Computed values

## ZrHf3S3Se5 in P3m1, (0001) biaxial strain, ε = +1.2%
PET-OMAD-S+D3(BJ) (machine-learned potential) results
average volume per atom: 22 Å³ per atom

## fcc Sb in Fm-3m
DFT-PBE results
average volume per atom: 27 Å³ per atom
measured: volume = 24.49 Å³/atom (diffraction)

## orthorhombic TiBaO3, (100) biaxial strain, ε = +2.4%
DFT-PBEsol results
average volume per atom: 13 Å³ per atom
measured: unstrained TiBaO3 (Amm2): volume = 12.85 Å³/atom (diffraction)

## GaFe2 in Cmmm, at 6 GPa
DFT-PBEsol results
average volume per atom: 11 Å³ per atom

## Ta5Hf3N8 in Pmm2
DFT-PBEsol results
average volume per atom: 11 Å³ per atom

## MoTiS4 in P-6m2, at 6 GPa
DFT (LDA) results
average volume per atom: 16 Å³ per atom

## ZrHf3C3N in Pmmm
MACE-MPA-0 (machine-learned potential) results
average volume per atom: 12 Å³ per atom

## CrO3 in Ama2
r2SCAN+D3(BJ) results
average volume per atom: 14 Å³ per atom
measured: volume = 14.71 Å³/atom (diffraction)

## HgCd2MgTe4 in Cm
MACE-MPA-0+D3(BJ) (machine-learned potential) results
average volume per atom: 35 Å³ per atom

## AlBN2 in P-6m2
DFT (LDA) results
average volume per atom: 12 Å³ per atom

## Pd2CaAs2 in I4/mmm, (001) biaxial strain, ε = +2%
DFT-PBE results
average volume per atom: 20 Å³ per atom

## cubic Laves phase Rh2Ca
WC results
average volume per atom: 17 Å³ per atom

## rock-salt CaTe in Fm-3m, uniaxial [001] strain of +1%
DFT-r2SCAN results
average volume per atom: 33 Å³ per atom
measured: unstrained CaTe (Fm-3m): volume = 31.93 Å³/atom (diffraction)

## Nb3WSe7Te in P3m1, (0001) biaxial strain, ε = -0.75%
GFN1-xTB (tight binding) results
average volume per atom: 18 Å³ per atom

## Mn3CdSe4 in P3m1
DFT-PBE results
average volume per atom: 27 Å³ per atom

## Ta2O5 in Pmm2, -2.4% uniaxial strain along [010]
DFT-PBEsol results
average volume per atom: 12 Å³ per atom
measured: unstrained Ta2O5 (Pmmm): volume = 12.73 Å³/atom (diffraction)